Calculated properties

trigonal Mg6TeS5 (P31m, trigonal)
functional: PBEsol
S-wave velocity of the polycrystalline material: 2.552 km/s
elastic-constant Debye temperature T_D: 296.5 K

Pd2PtTe3Se3 (R3)
functional: rev-vdW-DF2
S-wave velocity of the polycrystalline material: 1.840 km/s
elastic-constant Debye temperature T_D: 215.1 K

hexagonal Co6SiGe2 (P-62m, hexagonal)
functional: PBEsol
S-wave velocity of the polycrystalline material: 3.045 km/s
elastic-constant Debye temperature T_D: 456.6 K

orthorhombic TaRhPdAg (Pmmm, orthorhombic)
functional: HSE06
S-wave velocity of the polycrystalline material: 2.016 km/s
elastic-constant Debye temperature T_D: 271.7 K

rhombohedral FeNi5Te6 (R-3, rhombohedral)
functional: SevenNet-0 (machine-learned potential)
S-wave velocity of the polycrystalline material: 1.184 km/s
elastic-constant Debye temperature T_D: 152.1 K

orthorhombic Na4Cu2PSb (Amm2, orthorhombic)
functional: PBEsol
S-wave velocity of the polycrystalline material: 2.204 km/s
elastic-constant Debye temperature T_D: 262.1 K

NiCu3 (Pmmm)
functional: PBEsol
S-wave velocity of the polycrystalline material: 2.635 km/s
elastic-constant Debye temperature T_D: 395.5 K

trigonal B3P2N (P3m1, trigonal)
functional: HSE06
S-wave velocity of the polycrystalline material: 7.002 km/s
elastic-constant Debye temperature T_D: 1081 K

rhombohedral Mg2Sc3AlO8 (R-3m, rhombohedral)
functional: PET-MAD-S 1.6 (machine-learned potential)
S-wave velocity of the polycrystalline material: 4.883 km/s
elastic-constant Debye temperature T_D: 721.1 K

monoclinic Mg2Ge2As3P (C2, monoclinic)
functional: MACE-MPA-0 (machine-learned potential)
S-wave velocity of the polycrystalline material: 2.344 km/s
elastic-constant Debye temperature T_D: 269.1 K

VWRhNi (Pmmm)
functional: HSE06
S-wave velocity of the polycrystalline material: 3.181 km/s
elastic-constant Debye temperature T_D: 449.7 K

orthorhombic Nb3Mo (Immm, orthorhombic)
functional: HSE06
S-wave velocity of the polycrystalline material: 2.153 km/s
elastic-constant Debye temperature T_D: 281.5 K
measured: Nb3Mo (alloy, Im-3m): Debye temperature = 305 K (calorimetric, low-temperature specific heat)

monoclinic MgZn4Se4Te (Cm, monoclinic)
functional: PBEsol
S-wave velocity of the polycrystalline material: 2.186 km/s
elastic-constant Debye temperature T_D: 252.0 K

tetragonal Co2Cu2Al (I4/mmm, tetragonal)
functional: PBEsol
S-wave velocity of the polycrystalline material: 3.032 km/s
elastic-constant Debye temperature T_D: 453.0 K

triclinic Ag2Hg4B2Se3S5 (P1, triclinic)
functional: PET-MAD-S 1.6 (machine-learned potential)
S-wave velocity of the polycrystalline material: 1.750 km/s
elastic-constant Debye temperature T_D: 208.9 K

CuBSSe (Cc)
functional: PBEsol
S-wave velocity of the polycrystalline material: 3.404 km/s
elastic-constant Debye temperature T_D: 456.5 K

ScIn2AlN4 (C2/m)
functional: PBEsol
S-wave velocity of the polycrystalline material: 4.217 km/s
elastic-constant Debye temperature T_D: 624.0 K

Sn2HfSiO8 (Imm2)
functional: PBEsol
S-wave velocity of the polycrystalline material: 3.667 km/s
elastic-constant Debye temperature T_D: 546.6 K

tetragonal Fe3RuCu2Al6 (I4mm, tetragonal)
functional: PET-OMat-S (machine-learned potential)
S-wave velocity of the polycrystalline material: 3.715 km/s
elastic-constant Debye temperature T_D: 528.8 K

orthorhombic LuAl2N3 (Imm2, orthorhombic)
functional: HSEsol
S-wave velocity of the polycrystalline material: 3.381 km/s
elastic-constant Debye temperature T_D: 491.9 K

monoclinic BaLaTeS (C2/m, monoclinic)
functional: PET-OMAD-S (machine-learned potential)
S-wave velocity of the polycrystalline material: 1.943 km/s
elastic-constant Debye temperature T_D: 204.6 K

monoclinic AgInGeTe2S2 (C2, monoclinic)
functional: r²SCAN
S-wave velocity of the polycrystalline material: 1.691 km/s
elastic-constant Debye temperature T_D: 182.0 K

monoclinic Ag3Tl2BiO6 (C2/m, monoclinic)
functional: PBEsol
S-wave velocity of the polycrystalline material: 1.549 km/s
elastic-constant Debye temperature T_D: 204.1 K

orthorhombic La4Pt2Si5Ge (Fmm2, orthorhombic)
functional: PET-OMat-S (machine-learned potential)
S-wave velocity of the polycrystalline material: 2.666 km/s
elastic-constant Debye temperature T_D: 313.3 K

Zn5SeTe4 (Imm2)
functional: PBEsol
S-wave velocity of the polycrystalline material: 2.092 km/s
elastic-constant Debye temperature T_D: 232.6 K

Na2In2SeTe3 (C2)
functional: PBEsol
S-wave velocity of the polycrystalline material: 1.116 km/s
elastic-constant Debye temperature T_D: 114.2 K

InWN3 (P21/m)
functional: PBEsol
S-wave velocity of the polycrystalline material: 2.273 km/s
elastic-constant Debye temperature T_D: 305.6 K

cubic Mg4CoPt3Sb4 (P-43m, cubic)
functional: PET-OMat-S (machine-learned potential)
S-wave velocity of the polycrystalline material: 1.949 km/s
elastic-constant Debye temperature T_D: 237.3 K

tetragonal Ba3Cr2S6 (I4/mmm, tetragonal)
functional: PBEsol
S-wave velocity of the polycrystalline material: 2.514 km/s
elastic-constant Debye temperature T_D: 289.6 K

NaLa2TaS5O (P1)
functional: PBEsol
S-wave velocity of the polycrystalline material: 2.058 km/s
elastic-constant Debye temperature T_D: 245.5 K

tetragonal ordered Ba0.5Ca0.5Se (P4/mmm, tetragonal)
functional: PET-OMAD-S (machine-learned potential)
S-wave velocity of the polycrystalline material: 2.374 km/s
elastic-constant Debye temperature T_D: 250.2 K

orthorhombic zirconium germanate (Cmmm, orthorhombic)
functional: PBEsol
S-wave velocity of the polycrystalline material: 4.352 km/s
elastic-constant Debye temperature T_D: 647.3 K